{"compound": "wurtzite MgTe", "space_group": "No. 186", "method": "DFT (PBE)", "cell volume per atom [Å³/atom]": 34.5, "experimental value": "volume 32.42 Å³/atom (diffraction)"}
{"compound": "HgZn2O3", "space_group": "No. 5", "method": "DFT (PBE)", "cell volume per atom [Å³/atom]": 14.2}